First-principles data

## ScRhAs (10-10) surface [P-62m], t$_{film}$ = 11.4 Å
HSE results
calculated E$_{g}$: 0.00 eV

## Ag$_{2}$SiAs$_{2}$ (110) surface [I-42d], t$_{film}$ = 12.0 Å
r²SCAN+D3(BJ)-ATM results
calculated E$_{g}$: 1.18 eV

## LaScPd$_{2}$Ga$_{2}$ (10-10) surface [P-3m1], t$_{film}$ = 7.7 Å
BLYP results
calculated E$_{g}$: 0.00 eV

## Ca$_{3}$Y (001) surface [P4/nmm], t$_{film}$ = 21.5 Å
HISS results
calculated E$_{g}$: 0.00 eV

## B3N2P [I-4m2]
TASK results
calculated E$_{g}$: 1.76 eV

## Rh2CoAl [P3m1]
GGA-PBEsol results
calculated E$_{g}$: 0.00 eV

## HgZn2S3 [R3m], (11-20) surface, 3.9 Å film
HSE results
calculated E$_{g}$: 3.27 eV

## TaOsSb [F-43m]
HSE results
calculated E$_{g}$: 1.23 eV

## TiPdZnAl [F-43m]
HSE results
calculated E$_{g}$: 0.00 eV

## Ta2NbW13 [Amm2]
DFT-LDA results
calculated E$_{g}$: 0.00 eV

## NaB$_{6}$C [Amm2]
GW (G₀W₀@r²SCAN) results
calculated E$_{g}$: 2.78 eV

## Zr$_{6}$C$_{2}$N (110) surface [P4$_{2}$/mnm], t$_{film}$ = 7.7 Å
GGA-PBEsol results
calculated E$_{g}$: 0.00 eV

## scheelite-type ScVO$_{4}$ (101) surface [I4$_{1}$/a], t$_{film}$ = 4.4 Å
HSE results
calculated E$_{g}$: 4.90 eV
experimental value: bulk ScVO4 (I41/amd): optical gap = 3.49 eV (77 K, lowest band of the luminescence excitation spectrum)

## HfUN$_{2}$ [P4/mmm]
HSE results
calculated E$_{g}$: 0.00 eV

## ScNbSi (100) surface [P4/nmm], t$_{film}$ = 3.8 Å
optB86b-vdW results
calculated E$_{g}$: 0.00 eV

## ordered Si$_{2}$Se$_{0.75}$S$_{0.25}$ [Cm]
r²SCAN results
remark: doubtful: the gap is so narrow that the bands may be crossed or inverted
calculated E$_{g}$: 0.12 eV

## CsBrF [I4/mmm]
optB86b-vdW results
calculated E$_{g}$: 2.64 eV

## HfSeTe [C2/m], sheet, 2L
r²SCAN results
calculated E$_{g}$: 0.20 eV

## PbSnO3 [R-3]
r²SCAN results
calculated E$_{g}$: 3.67 eV
experimental value: PbSnO3 (Fd-3m): band gap = 2.8 eV (powder, UV-vis diffuse reflectance)

## CaPd$_{2}$PAs (100) surface [I4mm], t$_{film}$ = 6.3 Å
GGA-PBEsol results
calculated E$_{g}$: 0.00 eV

## TlCl [Fm-3m]
GW (G₀W₀@PBE) results
calculated E$_{g}$: 3.82 eV
experimental value: TlCl (cubic, Pm-3m): band gap = 3.2 eV

## Hf5Ga [Cmmm], (010) surface, 6.5 Å film
HSE results
calculated E$_{g}$: 0.00 eV

## Ta$_{6}$W$_{5}$Al [Immm]
HSE results
calculated E$_{g}$: 0.00 eV

## Ga$_{3}$P$_{2}$As [C2/m]
HISS+SOC results
calculated E$_{g}$: 1.41 eV

## ordered Ba$_{0.5}$Sr$_{0.5}$ZnSi$_{0.5}$Sn$_{0.5}$ [P3m1]
GGA-PBEsol results
calculated E$_{g}$: 0.00 eV

## In$_{3}$Te$_{4}$ [C2/m]
r²SCAN+D3(BJ) results
calculated E$_{g}$: 0.00 eV

## Be$_{3}$HgMgZnTe$_{6}$ [Cm]
HSEsol results
calculated E$_{g}$: 1.56 eV

## Mn$_{2}$Fe$_{3}$Pt$_{2}$Ni$_{3}$ (110) surface [P4mm], t$_{film}$ = 5.5 Å
HSE results
remark: not the ground state
calculated E$_{g}$: 0.00 eV

## InAl3P2Sb2 [R3m]
HSE results
calculated E$_{g}$: 1.17 eV

## CsMnVCl$_{6}$ (11-20) surface [P312], t$_{film}$ = 9.5 Å
HSE results
calculated E$_{g}$: 2.33 eV

## TiPd, (100) film, about 11 Å thick, with Pt for the outermost Pd
MS-B86bl results
calculated E$_{g}$: 0.00 eV

## Ag$_{5}$Sn (010) surface [C2/m], t$_{film}$ = 8.8 Å
HSE results
calculated E$_{g}$: 0.00 eV